DFT results

[r2SCAN] KGeO3 [P4mm]: cell volume per atom = 14 Å^3/atom
[HSE06] Al4CuAg [P4/mmm]: cell volume per atom = 17 Å^3/atom
[PBEsol] Al3InPAs3 [Pmm2], -2% uniaxial strain along [010]: cell volume per atom = 23 Å^3/atom
[HISS] PbSiCSn [P3m1]: cell volume per atom = 22 Å^3/atom
[r2SCAN-L] InPtNb [F-43m]: cell volume per atom = 21 Å^3/atom
[r2SCAN] GaIn3P4 [Pm]: cell volume per atom = 24 Å^3/atom
[PBEsol] SnHgAg2SSe3 [Cm]: cell volume per atom = 26 Å^3/atom
[rSCAN] Pd2Si [Fm-3m]: cell volume per atom = 15 Å^3/atom [experimental value: Pd2Si (P-62m): volume = 13.94 Å³/atom (diffraction)]
[LDA] InLaS2 [Amm2]: cell volume per atom = 22 Å^3/atom
[r2SCAN+D3(BJ)] ZnMgS2 [R-3m]: cell volume per atom = 22 Å^3/atom
[r2SCAN+rVV10] NiNaO2 [P21/c]: cell volume per atom = 10 Å^3/atom [experimental value: NiNaO2 (C2/m): volume = 9.98 Å³/atom (diffraction)]
[r2SCAN-L] Si4CGe3 [P-4m2]: cell volume per atom = 18 Å^3/atom